K8ZnTl10 (P4/nnc): calculated and measured properties

### Volume
| source | value | notes |
|---|---|---|
| r2SCAN | 38.87 Å³/atom | calculated |
| measured | 38.84 Å³/atom | 296 K, diffraction |